{"formula": "Ti2Se3", "sg": "P21/m", "xc": "r²SCAN", "mean atomic volume [Å3/atom]": 20.6}
{"formula": "ScAl5B2N8", "sg": "No. 156", "xc": "PET-OMat-S (machine-learned potential)", "mean atomic volume [Å3/atom]": 10.0}
{"formula": "Fe3Al", "sg": "Fm-3m", "xc": "SCAN+rVV10", "remark": "doubtful", "mean atomic volume [Å3/atom]": 11.9}
{"formula": "ZrTa7C4", "sg": "No. 6", "xc": "HSE06", "mean atomic volume [Å3/atom]": 14.1}
{"formula": "Ca2Au5Al2", "sg": "No. 123", "case": "+1% biaxial strain in the (100) plane", "xc": "SevenNet-l3i5 (machine-learned potential)", "mean atomic volume [Å3/atom]": 21.3}
{"formula": "Li4Sr4As3P", "sg": "Pm", "case": "at 3 GPa", "xc": "BEEF-vdW", "mean atomic volume [Å3/atom]": 21.6}
{"formula": "Sc5PdZn4", "sg": "P4/mmm", "xc": "PBEsol", "mean atomic volume [Å3/atom]": 17.9}
{"formula": "Y6WO12", "sg": "No. 148", "case": "at 8 GPa", "xc": "PBEsol", "mean atomic volume [Å3/atom]": 12.7, "observed": "Y6WO12 (R-3) at ambient pressure: volume 13.48 Å³/atom (diffraction)"}
{"formula": "Al5PSb4", "sg": "R3m", "case": "+0.5% biaxial strain in the (0001) plane", "xc": "r²SCAN", "mean atomic volume [Å3/atom]": 27.8}
{"formula": "ZnPb4S3Se2", "sg": "No. 139", "xc": "r²SCAN", "mean atomic volume [Å3/atom]": 26.9}
{"formula": "scheelite-type calcium molybdate", "case": "+1.6% biaxial strain in the (100) plane", "xc": "SevenNet-0 (machine-learned potential)", "mean atomic volume [Å3/atom]": 13.8, "observed": "unstrained CaMoO4 (I41/a): volume 12.98 Å³/atom (diffraction)"}
{"formula": "Zn3Hg2SeTe4", "sg": "No. 160", "xc": "PBEsol", "mean atomic volume [Å3/atom]": 29.4}
{"formula": "Hf3Nb3Ir2", "sg": "Pmm2", "xc": "PET-OMat-S (machine-learned potential)", "mean atomic volume [Å3/atom]": 18.3}
{"formula": "Zr3TaSe8", "sg": "C2/m", "xc": "rVV10", "mean atomic volume [Å3/atom]": 25.7}
{"formula": "RbGaHf2O6", "sg": "No. 123", "case": "at 2.5 GPa", "xc": "PBEsol", "mean atomic volume [Å3/atom]": 14.1}
{"formula": "Cu4Hg2SiGeS4Se4", "sg": "No. 1", "case": "-2.4% biaxial strain in the (010) plane", "xc": "HSE06", "mean atomic volume [Å3/atom]": 20.8}
{"formula": "wurtzite GeC", "sg": "P63mc", "xc": "PET-OMat-S (machine-learned potential)", "mean atomic volume [Å3/atom]": 12.2}
{"formula": "Zn4Sb2S", "sg": "No. 139", "xc": "r²SCAN", "mean atomic volume [Å3/atom]": 22.4}
{"formula": "A15 Ti3Ir", "sg": "Pm-3n", "case": "-1% uniaxial strain along [001]", "xc": "r²SCAN", "mean atomic volume [Å3/atom]": 15.6, "observed": "unstrained Ti3Ir (Pm-3n): volume 15.71 Å³/atom (diffraction)"}
{"formula": "L21 InMnAu2", "xc": "WC", "mean atomic volume [Å3/atom]": 17.5}
{"formula": "BeZn3S2Se2", "sg": "No. 160", "xc": "PET-MAD-S 1.6+D3(BJ) (machine-learned potential)", "mean atomic volume [Å3/atom]": 19.4}
{"formula": "NaRhS2", "sg": "No. 160", "xc": "PET-OMAD-S (machine-learned potential)", "mean atomic volume [Å3/atom]": 17.6}
{"formula": "bismuth manganite", "sg": "No. 160", "xc": "CHGNet 0.3.0 (machine-learned potential)", "mean atomic volume [Å3/atom]": 13.0}
{"formula": "Zr3Fe2Cu", "sg": "No. 123", "xc": "LDA", "mean atomic volume [Å3/atom]": 15.3}